Compound	Space group	Case	Functional	Result	measured
rhombohedral Hf4CrCN4	No. 160	-	GGA-PBEsol	density 12.70 g/cm³; mean distance to the nearest neighbour 2.201 Å; lattice constant a 3.172 Å; lattice constant c 37.56 Å; mean distance from the Cr site to its 6 nearest neighbours 2.118 Å	-
monoclinic Pb6MgZnSe8	No. 10	-	GGA-PBE	density 7.429 g/cm³; mean distance to the nearest neighbour 2.976 Å; lattice constant a 7.377 Å; lattice constant b 4.243 Å; lattice constant c 14.24 Å; β of the conventional cell 99.88 °	-
La2PtAlPb2	Imm2	-	GGA-PBE	density 9.014 g/cm³; mean distance to the nearest neighbour 2.917 Å; lattice constant a 4.450 Å; lattice constant b 4.479 Å; lattice constant c 16.90 Å; mean distance from the Pb site to its 3 nearest neighbours 2.703 Å	-
monoclinic Pb3Ge7C2	No. 8	-	r²SCAN	density 6.996 g/cm³; mean distance to the nearest neighbour 2.302 Å; lattice constant a 16.59 Å; lattice constant b 3.478 Å	-
trigonal S	No. 154	-	PBE+D3(BJ)	density 2.234 g/cm³; mean distance to the nearest neighbour 2.077 Å; lattice constant c 4.410 Å; mean distance from the S site to its 2 nearest neighbours 2.077 Å	S (Fddd): density 2.1 g/cm³ (293 K)
cubic SiGeO4	No. 216	-	r²SCAN	density 2.431 g/cm³; mean distance to the nearest neighbour 1.623 Å	-
monoclinic MnPTe3	No. 5	-	rev-vdW-DF2	density 5.948 g/cm³; mean distance to the nearest neighbour 2.491 Å; lattice constant a 7.335 Å; lattice constant b 11.15 Å; lattice constant c 6.839 Å; β of the conventional cell 110.6 °	-
hexagonal CaAgAs	No. 194	-	GGA-PBEsol	density 5.689 g/cm³; mean distance to the nearest neighbour 2.767 Å; lattice constant a 4.423 Å; lattice constant c 7.680 Å; mean distance from the Ca site to its 12 nearest neighbours 3.195 Å	-
monoclinic SnSi2Ge3	No. 9	-	GGA-PBE	density 4.470 g/cm³; mean distance to the nearest neighbour 2.462 Å; lattice constant a 7.092 Å; lattice constant b 12.31 Å; lattice constant c 7.083 Å; β of the conventional cell 109.2 °	-
InAgO	Cmme	-	LDA	density 7.732 g/cm³; mean distance to the nearest neighbour 2.132 Å; lattice constant a 6.853 Å; lattice constant b 8.644 Å; lattice constant c 3.461 Å; mean distance from the Ag site to its 2 nearest neighbours 2.084 Å	-
B11 ZrAg	-	-	r²SCAN	density 8.261 g/cm³; mean distance to the nearest neighbour 2.908 Å; lattice constant a 3.480 Å; lattice constant c 6.609 Å; mean distance from the Zr site to its 12 nearest neighbours 3.145 Å	a = 3.468, c = 6.603 Å (diffraction)
antiperovskite Ca3PbO	Pm-3m	-	GGA-PBEsol	density 5.144 g/cm³; mean distance to the nearest neighbour 2.601 Å; lattice constant a 4.804 Å; mean distance from the Ca site to its 2 nearest neighbours 2.402 Å	a = 4.85 Å (single crystal, 295 K, single-crystal X-ray diffraction)
MnGa4	Im-3m	+3.6% biaxial strain in the (001) plane	GGA-PBE	density 5.963 g/cm³; mean distance to the nearest neighbour 2.473 Å; shortest distance from Ga to its first shell of neighbours 2.473 Å; longest distance from Ga to its first shell of neighbours 2.473 Å; strain normal to the (001) plane -1.944 %	-
trigonal V2SSeTe2	No. 156	-	PBE+D3(BJ)	density 6.338 g/cm³; mean distance to the nearest neighbour 2.541 Å; lattice constant a 3.331 Å; lattice constant c 12.76 Å; mean distance from the V site to its 6 nearest neighbours 2.553 Å	-
trigonal MnHgSSe	No. 156	-	GGA-PBEsol	density 6.110 g/cm³; mean distance to the nearest neighbour 2.444 Å; lattice constant a 4.144 Å; lattice constant c 6.699 Å; mean distance from the Mn site to its 4 nearest neighbours 2.479 Å	-
cubic perovskite BaRuO3	Pm-3m	-	GGA-PBE	density 7.145 g/cm³; mean distance to the nearest neighbour 2.194 Å; lattice constant a 4.053 Å; mean distance from the Ba site to its 12 nearest neighbours 2.866 Å	a = 4.006 Å (powder X-ray diffraction)
orthorhombic InB2N2P	No. 38	-	r2SCAN+rVV10	density 3.912 g/cm³; mean distance to the nearest neighbour 1.609 Å; lattice constant a 6.657 Å; lattice constant b 3.007 Å; lattice constant c 16.58 Å; mean distance from the In site to its first shell of neighbours 2.016 Å	-
monoclinic SbAuS3	No. 15	-	GGA-PBE	density 5.834 g/cm³; mean distance to the nearest neighbour 2.448 Å; lattice constant a 5.501 Å; lattice constant b 11.69 Å; lattice constant c 7.565 Å; β of the conventional cell 103.8 °	-
orthorhombic Cd2SbVAs4	No. 25	-	r²SCAN	density 5.360 g/cm³; mean distance to the nearest neighbour 2.502 Å; lattice constant a 4.189 Å; lattice constant b 8.681 Å; lattice constant c 5.941 Å; mean distance from the V site to its 4 nearest neighbours 2.348 Å	-
trigonal AuNiPdGe	No. 156	-	GGA-PBEsol	density 12.30 g/cm³; mean distance to the nearest neighbour 2.520 Å; lattice constant a 2.876 Å; lattice constant c 8.191 Å; mean distance from the Ge site to its 3 nearest neighbours 2.341 Å	-
rocksalt HfN	No. 225	-	GGA-PBE	density 13.64 g/cm³; mean distance to the nearest neighbour 2.271 Å; lattice constant a 4.543 Å; mean distance from the Hf site to its 6 nearest neighbours 2.271 Å	density 13.94 g/cm³ (fcc), a = 4.5 Å (NaCl type)
orthorhombic Sc2O3	No. 60	-	GGA-PBEsol	density 4.114 g/cm³; mean distance to the nearest neighbour 2.058 Å; lattice constant a 7.703 Å; lattice constant b 5.304 Å; lattice constant c 5.450 Å; mean distance from the Sc site to its 6 nearest neighbours 2.123 Å	Sc2O3 (cubic, Ia-3): density 3.86 g/cm³ (293 K)
monoclinic InGa2AlSb4	No. 8	-	LDA	density 5.417 g/cm³; mean distance to the nearest neighbour 2.649 Å; lattice constant a 16.21 Å; lattice constant b 4.352 Å; lattice constant c 7.543 Å; β of the conventional cell 117.7 °	-
TiO2 (anatase)	-	-	GGA-PBE	density 3.773 g/cm³; mean distance to the nearest neighbour 1.949 Å; lattice constant a 3.806 Å; lattice constant c 9.704 Å; shortest distance from Ti to another atom 1.949 Å	density 3.84 g/cm³ (anatase, theoretical density), a = 3.785, c = 9.514 Å (anatase)